Simulation summary

Crystal	Space group	System	Method	Remark	Result	measured
AsSe2	#12	atomically thin sheet, 5-layer slab	r2SCAN+rVV10	-	electron affinity χ 4.4 eV	-
BiNO4	#39	atomically thin sheet, 1 monolayer	LDA	-	ionization potential 8.4 eV	-
Ba-Mg compound BaMg	#123	-	PBEsol	-	enthalpy of formation -0.1 eV/atom	-
manganese chromium iron oxide (Mn2Cr3FeO8)	#166	neutral iron antisite on the manganese site (Fe_Mn), 28 atoms/cell	HSE06	-	calculated largest gap near EF 1.079 eV; calculated energy gap between occupied and unoccupied states 0.737 eV; total spin moment ms of the cell 7 μB; largest on-site spin moment 4.465 μB	-
TaNb2Ru3GeSi2	#38	-	N12	doubtful: the cell and its end members may not have kept one structure	energy of mixing ΔE_mix (reference states: Ta3Ru3GeSi2 and Nb3Ru3GeSi2, both in space group P-62m) -1.376 meV/atom	-
ScNi2B2C	-	(100)-oriented slab, roughly 8 angstroms thick, using the ordered phase's crystallographic axes, outermost nickel atoms replaced by cobalt	HSE06	-	WF 4.5 eV	-
Ag-Ga compound AgGa7	#225	-	rev-vdW-DF2	doubtful	near-Fermi-level density of states (DOS, window half-width ≈ 0.4 eV) 0.418 states/eV per atom	-
Ti-Cu-Bi compound Ti4CuBi2	#140	-	r2SCAN	-	V/N 20 A^3/atom	-
zirconium niobium molybdenum nitride (Zr3Nb2MoN6)	#187	neutral nitrogen vacancy defect (Vac_N) (site 2 of 3), 48 atoms/cell	PBEsol	-	near-Fermi-level density of states (DOS, window half-width ≈ 0.4 eV) 0.453 states/eV per atom	-
ruthenium iridium silicide (Ru2IrSi3)	#123	(101)-oriented surface, 5.6 Å thick	HSEsol	doubtful: it includes the strain energy of another functional's geometry	γ_surf 2.2 J/m^2	-
HfGe2Si3N8	#166	silicon-site aluminum (Al_Si), 1 out of 6	HSE06	doubtful: it includes the strain energy of another functional's geometry	ΔE_sub 1.2 eV	-
Ti5ZnSb2	I4/mcm	(101) surface, 6.9 Å film	LDA	doubtful: it includes the strain energy of another functional's geometry	γ_surf 2.0 J/m^2	-
Ru-Al compound Ru2Al3	#139	aluminum-site copper (Cu_Al) (next to 6 Al and 8 Ru), 1 out of 15	r2SCAN+rVV10	doubtful: it includes the strain energy of another functional's geometry	ΔE_sub 2.2 eV	-
strontium calcium germanide (SrCa3Ge2)	#26	-	r2SCAN	-	reciprocal of the direction-averaged inverse hole effective mass 0.399 m_e	-
delafossite CuGaO2	R-3m	-	CAM-B3LYP	-	calculated largest gap near EF 5.895 eV; calculated energy gap between occupied and unoccupied states 5.895 eV	band gap = 2.55 eV (powder, optical absorption)
palladium sulfide (Pd5S2)	#2	neutral sulfur vacancy defect (Vac_S), S-rich case, periodic cell with 28 atoms	r2SCAN+SOC	doubtful: it includes the strain energy of another functional's geometry	ΔEf 1.6 eV	-
ZrSnTeS3	-	atomically thin sheet	LDA	doubtful	WF 5.6 eV	-
calcium yttrium zirconium nitride (CaY3Zr2N6)	#12	(100)-oriented surface, 7.1 Å thick	PBEsol	-	WF 2.5 eV	-
ZnTaVO6	Cm	-	LDA	doubtful: it includes the strain energy of another functional's geometry	enthalpy of formation -2.6 eV/atom	-
calcium hafnium sulfide (CaHf4S8)	#166	neutral sulfur vacancy defect (Vac_S) (3-fold site), 26 atoms/cell	HSE06	-	near-Fermi-level density of states (DOS, window half-width ≈ 0.4 eV) 0.328 states/eV per atom	-
ZrCuAl	P-62m	(10-10) surface, 11.3 Å film	PBEsol	-	γ_surf 2.2 J/m^2	-
cubic K2IrBr6	-	(111)-oriented surface, 17.6 Å thick	r2SCAN	-	⟨dNN⟩ 2.716 Å; slab thickness between the outermost nuclei 14.74 Å; smallest interatomic separation 2.479 Å	-
potassium tin bromide (K2SnBr4)	#12	(100)-oriented surface, 18.6 Å thick	PBEsol	-	γ_surf 0.1 J/m^2	-
Ru-In compound RuIn3	-	(100)-oriented slab, ca. 10 Å thick, outermost indium exchanged for thallium	vdW-DF	-	net magnetization 0.0 μ_B/atom	-
pyrochlore La2Sn2O7	-	-	HISS	-	calculated largest gap near EF 5.342 eV; calculated energy gap between occupied and unoccupied states 5.342 eV	optical gap = 3.93 eV (cubic, hydrothermal powder, 13 nm crystallites, from absorption edge, UV-vis diffuse reflectance)
MoInO4	C2/c	-	r2SCAN	-	cell parameter a 6.899 Å; unit-cell parameter b 10.92 Å; c 4.962 Å; ρ_calc 6.563 g/cm³; ⟨dNN⟩ 1.913 Å; lattice angle β of the conventional cell 131.9 °	-
Sr-Pt-Ag compound Sr5PtAg2	#2	platinum-site cobalt (Co_Pt), 1 out of 4	SevenNet-l3i5 (machine-learned potential)	-	ΔE_sub 3.0 eV	-
Mg-Mn-Pd compound Mg2MnPd3	#164	(10-10)-oriented surface, 7.6 Å thick	PBEsol	not the ground state	WF 4.0 eV	-
Au-Zn-Ga compound Au5Zn2Ga2	#12	(100)-oriented surface, 13.8 Å thick	HSEsol	-	calculated band-gap energy 0.0 eV	-
BaSbO3	#148	-	rSCAN	doubtful: it includes the strain energy of another functional's geometry	enthalpy of formation -2.3 eV/atom	-
Ta-Mo-Co compound Ta2MoCo	#123	-	EAM (force field)	-	V/N 16 A^3/atom	-
ZnSnSb2	I-42d	-	PBEsol	-	enthalpy of formation 0.0 eV/atom	-